First-principles data

[r2SCAN] Ag₃ZrF₁₀ (space group P-3m1): volume = 14.8 Å³/atom
[HSE06] Sr₂HfZrO₆ (space group Fm-3m): volume = 14.1 Å³/atom
[PBEsol] Ag₂RaGeS₄ (space group I222): volume = 23.8 Å³/atom
[r2SCAN+rVV10] VTcI6 (space group P31m): volume = 35.1 Å³/atom
[HSE06] GaAl(BO3)2 (space group R32): volume = 8.2 Å³/atom
[r2SCAN] Au₄TlIn₄ (space group I422): volume = 26.0 Å³/atom
[r2SCAN] LiAgF₄ (space group Pmna): volume = 12.2 Å³/atom
[vdW-DF3-opt2] Er2CuCl7 (space group C2): volume = 28.2 Å³/atom
[r2SCAN+U] FeCl2F (space group Fddd): volume = 22.1 Å³/atom
[PBE] Zr₅Sn₂S₁₂ (space group P-3m1): volume = 28.1 Å³/atom
[r2SCAN] LaWN3 (space group C2/c): volume = 20.2 Å³/atom
[r2SCAN] silicon diphosphide (space group P-42m): volume = 18.4 Å³/atom; vs measured: SiP2 (Pa-3): volume = 15.36 Å³/atom (diffraction)